1. rhombohedral HfZrTiS6 [R3, #146]: r²SCAN+D3(BJ) E_form -1.8 eV atom⁻¹
2. trigonal Sc3Sb2Te [P-3m1, #164]: GGA-PBEsol in-plane ρ_0 × λ (⊥ c) 20.81 10⁻¹⁶ Ω m², ρλ figure of merit for c-axis transport 25.76 10⁻¹⁶ Ω m², Poisson's ratio (Voigt–Reuss–Hill average) 0.260, aggregate compressional wave velocity V_P 4.651 km/s, transverse wave speed c_T in a polycrystalline solid 2.650 km/s, Debye temperature from elastic constants 301.9 K
3. tetragonal Sc2MnFeAu8 [I4/mmm, #139]: rVV10 net magnetization 0.6 μ_B/atom
4. IrO2 [P42/mnm], -1% uniaxial strain along [110]: SCAN density of states within about 0.2 eV of the Fermi energy 0.467 states/eV per atom
5. InGa2AsSb2 [Cm]: GGA-PBEsol Debye temperature from elastic constants 246.8 K
6. rhombohedral K2BaMo2O8 [R-3m, #166], uniaxial [1-100] strain of +2%, laterally clamped: GGA-PBEsol E_strained − E_unstrained 1.026 meV per atom, uniaxial stress (+ tensile, − compressive) 0.954 GPa
7. monoclinic Si [C2/m, #12]: Tersoff (force field) cell volume per atom 21 Å3/atom [observed: Si (Fd-3m): volume = 20.02 Å³/atom (298 K, diffraction)]
8. trigonal KPbIrH6 [P3m1, #156]: r²SCAN E_form -0.2 eV atom⁻¹
9. zinc-blende Sn0.5Ge0.5, biaxially strained by -2.25% in the (110) plane: r²SCAN crystallographic density D_x 5.706 g/cm³, average distance from each atom to its closest neighbor 2.614 Å, shortest Ge–neighbor distance in the first coordination shell 2.614 Å, longest Ge bond length in the first coordination shell 2.638 Å, perpendicular strain ε_⊥ along the (110) normal 1.331 %
10. monoclinic BaCO3: rev-vdW-DF2 calculated energy gap 4.4 eV
11. 4H-SnS2 [P63mc, #186]: evGW0@r²SCAN calculated E_g^dir 2.901 eV [observed: SnS2 (CdI2 type, P-3m1): smallest direct gap = 2.88 eV (single crystal, forbidden direct transitions, optical absorption)]
12. tetragonal ZrCuGe [P4/nmm, #129]: DFT-LDA density of states within about 0.2 eV of the Fermi energy 0.405 states/eV per atom